{"formula": "CoNiAs", "sg": "F-43m", "xc": "GGA-PBEsol", "volume [Å^3/atom]": 12.7}
{"formula": "Al₂In₃N₂P₃", "sg": "No. 44", "case": "(010) surface plane, 5.8 Å thick", "xc": "HSE", "average nearest-neighbor distance [Å]": 2.225, "slab thickness between the outermost nuclei [Å]": 4.529, "shortest nearest-neighbor distance [Å]": 1.951}
{"formula": "ordered KNa₀.₅Li₁.₅NiO₂", "sg": "No. 21", "xc": "HISS", "remark": "doubtful", "calculated electronic band gap [eV]": 4.06}
{"formula": "Ag2HgSiS2Se2", "sg": "Fmm2", "xc": "B3PW91", "calculated max. energy gap near E_F [eV]": 1.375, "calculated energy of the lowest unoccupied state relative to the highest occupied state [eV]": 1.375}
{"formula": "RhRuHf₂", "sg": "No. 225", "case": "(110) surface plane, 6.8 Å thick", "xc": "GGA-PBEsol", "calculated electronic band gap [eV]": 0.00}
{"formula": "AgPt₆W", "sg": "No. 123", "case": "neutral vacancy on the Pt sublattice (next to 8 Pt and 4 W), 32-atom supercell, elemental reference states", "xc": "PET-MAD-S 1.6 (machine-learned potential)", "E_form [eV]": 1.39}
{"formula": "Ni₃ZrGe₂", "sg": "No. 194", "case": "(10-10) surface plane, 6.8 Å thick", "xc": "HSE", "E_vac − E_F [eV]": 4.61}
{"formula": "ordered Ga₀.₇₅Al₀.₂₅P", "sg": "No. 121", "case": "Sn on the P site, 1 of 16 replaced", "xc": "GGA-PBEsol", "substitution energy [eV]": 2.15}
{"formula": "ordered W₀.₆₂₅Mo₀.₃₇₅", "sg": "No. 155", "case": "(10-10) surface plane, 10.2 Å thick", "xc": "r²SCAN+SOC", "E_vac − E_F [eV]": 4.39}
{"formula": "CrInCs₂Br₆", "sg": "No. 225", "case": "neutral O interstitial, 30-atom supercell", "xc": "r²SCAN", "remark": "not the ground state", "total magnetic moment per cell [μB]": 11}
{"formula": "NbTiBa₂O₆", "sg": "No. 123", "case": "neutral native Ti interstitial, 30-atom supercell", "xc": "LAK", "average DOS within approximately ±0.4 eV of the Fermi level [states/eV per atom]": 0.290}
{"formula": "Ga₇Fe₅Zr", "sg": "No. 5", "case": "neutral vacancy on the Ga sublattice (next to 6 Fe, 7 Ga and 1 Zr), 26-atom supercell, elemental reference states", "xc": "rMS-RPBEl", "remark": "doubtful: it includes the strain energy of another functional's geometry", "E_form [eV]": 1.96}
{"formula": "gallium(III) antimonide (GaSb)", "case": "(100)-oriented film, thickness ~14 Å, Bi replacing the outermost Sb atoms", "xc": "vdW-DF3-opt1", "calculated electronic band gap [eV]": 0.00}
{"formula": "ordered Rb₂S₀.₅Se₀.₅", "sg": "No. 123", "case": "(101) surface plane, 9.0 Å thick", "xc": "r²SCAN+D3(BJ)", "ionization energy [eV]": 3.05}
{"formula": "V3RhAu", "sg": "I4mm", "case": "Co substituting for Rh, 1 in 5", "xc": "GGA-PBEsol", "substitution energy [eV]": 0.62}
{"formula": "Hf2TiS2Se4", "case": "As substituting for S in a sheet, 1 in 6", "xc": "MS-B86bl", "calculated max. energy gap near E_F [eV]": 0.223, "calculated energy of the lowest unoccupied state relative to the highest occupied state [eV]": 0.000}
{"formula": "In₂MgP₂", "sg": "No. 194", "case": "(10-10) surface plane, 13.6 Å thick", "xc": "r²SCAN+D4", "E_vac − E_F [eV]": 5.07}
{"formula": "PtCo", "sg": "No. 129", "case": "(001) surface plane, 7.2 Å thick", "xc": "DFT-LDA", "remark": "doubtful", "net magnetic moment μ [μB per atom]": 1.02}
{"formula": "Sn₂HfS₄Se₂", "sg": "No. 12", "case": "two-dimensional crystal, 1 ML", "xc": "rVV10", "calculated direct gap E_g,dir [eV]": 0.619}
{"formula": "HgZn2S2Te", "sg": "P3m1", "case": "neutral S-on-Te antisite, 24-atom cell, from the pure elements", "xc": "r²SCAN", "E_form [eV]": -0.84}
{"formula": "ZnCu₃", "sg": "No. 194", "case": "Ni on the Zn site, 1 of 6 replaced", "xc": "PET-OMat-S (machine-learned potential)", "substitution energy [eV]": 0.40}
{"formula": "InAu₃Cu₅", "sg": "No. 44", "xc": "r²SCAN", "average DOS within approximately ±0.4 eV of the Fermi level [states/eV per atom]": 0.298, "Cu₈In–Au₈In mixing energy (I4/mmm endmembers as reference) [meV/atom]": -26.55}
{"formula": "Al₃Sc₄N₇", "sg": "No. 12", "case": "Zn on the Al site (site 1 of 2), 1 of 9 replaced", "xc": "GGA-PBEsol", "substitution energy [eV]": 3.74}
{"formula": "Cd₂P₃I", "sg": "No. 15", "experimental value": "Cd2P3I (Cc): volume 23.74 Å³/atom (diffraction)", "xc": "r²SCAN", "volume [Å^3/atom]": 24.2}
{"formula": "WNb₅CN₅", "sg": "No. 8", "case": "neutral vacancy on the N sublattice (site 3 of 5), 36-atom supercell", "xc": "r²SCAN", "average DOS within approximately ±0.4 eV of the Fermi level [states/eV per atom]": 0.241}
{"formula": "Sr2RhGa", "sg": "R3m", "case": "(11-20) surface, 4.3 Å film", "xc": "r²SCAN", "surface energy γ [J m⁻²]": 0.62}
{"formula": "NbTiO₄", "sg": "No. 8", "case": "neutral vacancy on the Nb sublattice (site 2 of 3), 36-atom supercell, elemental reference states", "xc": "DFT-LDA", "remark": "doubtful: it includes the strain energy of another functional's geometry", "E_form [eV]": 3.25}
{"formula": "Co₃Ti₄", "sg": "No. 176", "xc": "SevenNet-0 (machine-learned potential)", "G_VRH [GPa]": 21.79, "Young's modulus E in the Hill approximation [GPa]": 61.78, "C11 [GPa]": 136.1, "C12 [GPa]": 102.2, "C13 [GPa]": 122.3, "C33 [GPa]": 204.3}
{"formula": "Ag₂CaBaSeTeF₂", "sg": "No. 44", "xc": "GGA-PBEsol", "formation energy from the elements [eV atom⁻¹]": -1.96}
{"formula": "GaBi₃O₆", "sg": "No. 14", "case": "(001) surface plane, 12.2 Å thick", "xc": "HISS+SOC", "remark": "doubtful: the cells may differ in a second way, such as a distortion that only some of them made, so their differences needn't come from the stated change", "E_vac − E_CBM [eV]": 2.60}
{"formula": "BiYO₃", "sg": "No. 148", "case": "(10-11) surface plane, 9.8 Å thick", "xc": "GGA-PBEsol", "surface energy γ [J m⁻²]": 0.84}
{"formula": "RuTiBa₂O₆", "sg": "No. 139", "case": "La on the Ba site, 1 of 6 replaced", "xc": "r²SCAN", "length of lattice vector a [Å]": 5.653, "unit cell dimension c [Å]": 7.942, "average bond length at the dopant site (12 nearest neighbors) [Å]": 2.750, "atomic volume change ΔΩ/Ω_0 [%]": -0.636}